First-principles data

1. strontium chromate(VI) (SrCrO4) (P2_1/c, No. 14): vdW-DF-cx theoretical bandgap energy 2.8 eV; vs expt.: band gap 2.44 eV (powder, UV-visible diffuse reflectance)
2. FeSiO3 (Pbca): PBE0 lattice parameter a 5.291 angstrom, length of lattice vector b 18.434 angstrom, lattice parameter c 9.145 angstrom; vs expt.: a = 5.237, b = 18.418, c = 9.078 Å (297 K, diffraction, on the paper's own axes)
3. L12 Pt3Sc (Pm-3m, No. 221): rev-vdW-DF2 net spin moment 0.0 Bohr magnetons per atom
4. CeS (Fm-3m): PBE+D3 formation enthalpy -2.1 eV per atom; vs expt.: formation enthalpy -459.4 kJ/mol, or -2.381 eV/atom (298 K)
5. Tl3VS4 (I-43m), on the r2SCAN+rVV10 structure: an optimally tuned hybrid with spin-orbit coupling theoretical bandgap energy 2.7 eV; vs expt.: optical gap 1.8 eV (optical transmittance edge)
6. scheelite-type BaMoO4 (I41/a): r2SCAN0 (remark: the highest of several in any direction) LO(Γ) frequency 954 cm^-1
7. Na6Si3OS8 (P2_1/c, No. 14): DFT-HSE06 lattice parameter a 6.845 angstrom, length of lattice vector b 14.407 angstrom, lattice parameter c 17.605 angstrom, lattice angle β 111.52 deg
8. skutterudite Os4CeP12: AM05 volume per atom 15 Å³ per atom
9. cristobalite-type boron orthophosphate: r2SCAN+rVV10 volume per atom 10 Å³ per atom; vs expt.: volume 10.38 Å³/atom (diffraction)
10. zinc-blende GaAs (F-43m), on the r2SCAN structure: r2SCAN with independent particles and r2SCAN's gap high-frequency dielectric constant 11.7; vs expt.: electronic permittivity 10.89 (300 K)
11. Sn5Ba (P6/mmm, No. 191): AM05 lattice parameter a 5.349 angstrom, lattice parameter c 7.046 angstrom; vs expt.: a = 5.368, c = 7.097 Å (hexagonal, AlB2-derived variant, 300 K, powder x-ray diffraction with Si internal standard)
12. β-cobalt monoaluminide: BLYP C33 272 GPa, C44 116 GPa, C66 116 GPa
13. TiCo2Si (Fm-3m, No. 225): vdW-DF3-opt2 volume per atom 12 Å³ per atom
14. rocksalt rubidium bromide: revTPSS TO(Γ) frequency 77.2 cm^-1; vs expt.: zone-centre TO phonon 88.02 cm⁻¹ (rock salt)
15. defect chalcopyrite CdGa2S4 (I-4): DFT-r2SCAN formation enthalpy -0.8 eV per atom
16. δ-aluminum oxide hydroxide (Pmn2_1, No. 31): DFT-HSE06 formation enthalpy -2.4 eV per atom; vs expt.: AlO(OH) (boehmite, Cmcm): formation enthalpy -987.4 kJ/mol (298 K)